DFT results

[PET-MAD-S 1.6 (machine-learned potential)] orthorhombic CrV2Nb3 in Cmmm (remark: without LO-TO splitting): ω_max(Γ) = 243 1/cm
[SCAN] tetragonal ordered W0.5Mo0.5Rh in P4/mmm: formation energy = -0.20 eV atom⁻¹
[HSE06] SrCa2O3 in P-3m1: calculated min. direct gap = 5.309 eV
[PBEsol] cubic FeVSb, -2.4% biaxial strain in the (001) plane: volume per atom = 15.2 Å³ per atom
[r2SCAN-L] orthorhombic ZrB in Cmcm: formation energy = -0.69 eV atom⁻¹
[PBEsol] monoclinic ZnCdMgSeS2 in C2: polycrystalline longitudinal sound velocity = 4.619 km s⁻¹, S-wave velocity of the polycrystalline material = 2.215 km s⁻¹, θ_D from the mean sound velocity = 260.3 K
[r²SCAN] trigonal PdTiTe4 in P-3m1: formation energy = -0.55 eV atom⁻¹
[r²SCAN] rhombohedral RbGeP in R3m: CBM effective mass = 0.35 m₀
[HSE06+D3(BJ)] rhombohedral Ag2TeI6 in R-3: lowest optical phonon frequency at Γ (imaginary shown as negative) = 21.75 1/cm
[vdW-DF2] cubic GaZnRhIr in F-43m: volume per atom = 15.2 Å³ per atom
[PBEsol] HfZr2Ru3 in P4/mmm, -4.5% uniaxial strain along [001], other dimensions held: lowest optical phonon frequency at Γ (imaginary shown as negative) = 82.91 1/cm
[HSE06] rhombohedral ordered Cd0.2Hg0.8Se0.2Te0.8 in R3m, +4.5% biaxial strain in the (11-20) plane: calculated bandgap energy = 0.00 eV
[r²SCAN] monoclinic Bi3AlIn2 in Cm: DOS within ~0.2 eV of E_F = 0.405 states/eV per atom
[HLE17] trigonal PbSnSi2Se6 in P312 (remark: doubtful): CBM effective mass = 0.60 m₀
[PBEsol] SrOs2O6 in P-31m, +1% biaxial strain in the (0001) plane: volume per atom = 13.8 Å³ per atom
[HSE06] CsPSO2 in Immm: formation energy = -1.69 eV atom⁻¹
[AM05] Ta4MoPd in P4/mmm: formation energy = -0.13 eV atom⁻¹
[LAK] cubic IrMo7 in Pm-3 (remark: doubtful): DOS within ~0.2 eV of E_F = 0.698 states/eV per atom
[PBEsol] Ga2SeS in R3m (remark: without LO-TO splitting): ω_max(Γ) = 223 1/cm [measured: GaSe0.5S0.5 (alloy, layered hexagonal, P63/mmc): highest zone-centre phonon 340 cm⁻¹ (Raman spectroscopy)]
[rev-vdW-DF2] Mo2TiSi3 in Amm2: DOS within ~0.2 eV of E_F = 0.166 states/eV per atom
[PBEsol] rhombohedral InYTe2 in R-3m: B_0 = 33 GPa
[r²SCAN] rhombohedral ordered Mg0.4Cd0.2Zn0.4Se in R3m, +1.5% biaxial strain in the (0001) plane (remark: without LO-TO splitting): ω_max(Γ) = 317 1/cm
[LDA] tetragonal Bi2GeS in I-42d (remark: doubtful: it relaxed to a cell whose proportions differ from the given one's by over 8%): lowest optical phonon frequency at Γ (imaginary shown as negative) = -76.69 1/cm
[MS2] Cs2PdPt2Se4 in Fmmm (remark: doubtful: it includes the strain energy of another functional's geometry): formation energy = -0.73 eV atom⁻¹
[AK13] Mg2C in Fm-3m, +2.25% biaxial strain in the (110) plane: calculated min. direct gap = 1.639 eV
[r²SCAN] tetragonal CoCuP in P4/nmm: crystallographic density D_x = 7.197 g/cm^3, mean NN distance = 2.234 Å, lattice parameter along the a axis = 3.604 Å, unit-cell edge length c = 5.453 Å, mean first-shell distance at the Cu site = 2.254 Å
[PBEsol] tetragonal CuGeAs2 in I-42d: DOS within ~0.2 eV of E_F = 0.480 states/eV per atom, G_H = 16.40 GPa, VRH Young's modulus = 45.93 GPa, single-crystal elastic constant C11 = 87.49 GPa, single-crystal elastic constant C12 = 77.03 GPa, single-crystal elastic constant C13 = 66.35 GPa
[r2SCAN+D3(BJ)] orthorhombic BiSbTe3 in Pmn21 (remark: without LO-TO splitting): ω_max(Γ) = 169 1/cm [measured: BiSbTe3 (alloy, R-3m): highest zone-centre phonon 155.5 cm⁻¹ (Raman)]
[r²SCAN] TiCuAl in Immm: formation energy = -0.30 eV atom⁻¹
[PBEsol] tetragonal SnCaTe2 in P4/mmm: G_H = 24.64 GPa, VRH Young's modulus = 62.35 GPa, single-crystal elastic constant C11 = 78.32 GPa, single-crystal elastic constant C12 = 43.51 GPa, single-crystal elastic constant C13 = 9.90 GPa
[SevenNet-0 (machine-learned potential)] cubic FeRuZrGe in F-43m: formation energy = -0.42 eV atom⁻¹
[PBEsol] rhombohedral LiK2Sb in R3m (remark: without LO-TO splitting): ω_max(Γ) = 262 1/cm